Simulation summary

Formula  Space group  Case  lab value  Functional  Remark  Result
intermetallic Mn4CoAl5(110) surface  #123  d_slab = 5.8 Å  -  r2SCAN  -  surface formation energy 1.8 J m-2
K2AlF6 (potassium aluminum fluoride)  #164  (11-20) face, d_slab = 11.2 Å  -  r²SCAN+D3(BJ)-ATM  doubtful: a missing or small moment may come from starting with too little spin, or none  density of states within about 0.2 eV of the Fermi energy 1.342 states/eV per atom
intermetallic Hf3CuGa3  #12  -  -  PBEsol  -  bulk elastic modulus 138 GPa
chalcopyrite MgSiAs2  -  substitutional lutetium impurity at the magnesium site, 1/16 substitution  undoped MgSiAs2 (I-42d): band gap = 1.83 eV  r2SCAN  -  computed largest energy gap near the Fermi level 1.504 eV; computed HOMO-LUMO gap 0.000 eV
Sc4Sb2PS  #10  neutral scandium-on-antimony antisite defect (site 1 of 2), 32-atom simulation cell  -  LDA  -  density of states within about 0.4 eV of the Fermi energy 0.564 states/eV per atom
Al4InP4As(11-20) surface  #160  d_slab = 5.9 Å  -  HSE06  -  average distance from each atom to its closest neighbor 2.365 Å; separation of the film's two opposite outermost atomic planes 4.640 Å; smallest interatomic separation 2.312 Å
intermetallic Ru2Al3  #139  substitutional lithium impurity at the ruthenium site, 10% Li doping  -  LDA  -  density of states within about 0.4 eV of the Fermi energy 0.328 states/eV per atom
BaV2F6 (barium vanadium fluoride)  #162  (10-11) face, d_slab = 14.3 Å  -  PBEsol  not the ground state  net magnetic moment μ 0.7 Bohr magnetons per atom
Pd2Au3In8  Cmmm  -  -  PBEsol  -  average volume per atom 21 Å3/atom
V3Ru3Ga2  R3m  -  -  PBEsol  -  elastic modulus C33 416.1 GPa; elastic modulus C44 87.91 GPa; Voigt-Reuss-Hill Poisson ratio ν_VRH 0.320; longitudinal wave velocity of the polycrystalline aggregate 6.324 km s⁻¹; v_t (polycrystal) 3.256 km s⁻¹; Debye characteristic temperature from elastic data 459.5 K
intermetallic Mg4La5Al  #123  neutral aluminum-on-magnesium antisite defect (14-fold site), pure-element reservoirs, 40-atom supercell  -  r²SCAN+D3(BJ)-ATM+SOC  doubtful: it includes the strain energy of another functional's geometry  ΔE_f -0.5 eV
SrS2O6  R3  sheet, 3 layers  -  N12-SX  -  electron affinity (EA) 1.6 eV
delta-SrSiO3  -  substitutional yttrium impurity at the strontium site (site 3 of 3), 1/6 substitution  -  SevenNet-l3i5 (machine-learned potential)  -  substitution energy 0.8 eV
intermetallic Mn3Ga2Al2  -  slab model of the (100) surface, ≈8-Å-thick layer, indices in the ordered crystal's lattice basis  -  r2SCAN  doubtful  workfunction 4.6 eV
Cu2MoSe4 (copper molybdenum selenide)  #121  freestanding sheet, 2 ML  -  HSE12s  -  valence band maximum below the vacuum level 6.0 eV
intermetallic Ti4FeNi  #65  -  -  PBEsol  without LO-TO splitting  top zone-centre optical mode 323 cm^-1
Ni2SiO4 spinel  -  -  Ni2SiO4 (Pnma): ordered moment = 2.03 μB (for Ni, 2 K, neutron powder diffraction)  SCAN+rVV10  -  largest atomic spin magnetic moment 1.673 μB
RbNaPb2As2 (rubidium sodium lead arsenide)  #156  -  -  PBEsol  -  computed bandgap energy 0.3 eV
intermetallic CrNi4(001) surface  #87  d_slab = 3.4 Å  -  r2SCAN  -  net magnetic moment μ 1.5 Bohr magnetons per atom
Ti3AsSe3  P63/m  -  -  r²SCAN+SOC  doubtful: it includes the strain energy of another functional's geometry  E_form -1.3 eV per atom
intermetallic Pd4Cu5(110) surface  #139  d_slab = 22.6 Å  -  PBEsol  -  density of states within about 0.2 eV of the Fermi energy 0.582 states/eV per atom
ScZr2P (scandium zirconium phosphide)  #63  -  -  r2SCAN  -  E_form -0.9 eV per atom
Ca2AgIn5  I4/mmm  neutral In vacancy (next to 4 Ca and 8 In), 32-atom cell, from the pure elements  -  PBEsol  -  ΔE_f 1.0 eV
Hf2VC3  I4/mmm  (110) surface, 9.0 Å film  -  SevenNet-0 (machine-learned potential)  -  surface formation energy 1.3 J m-2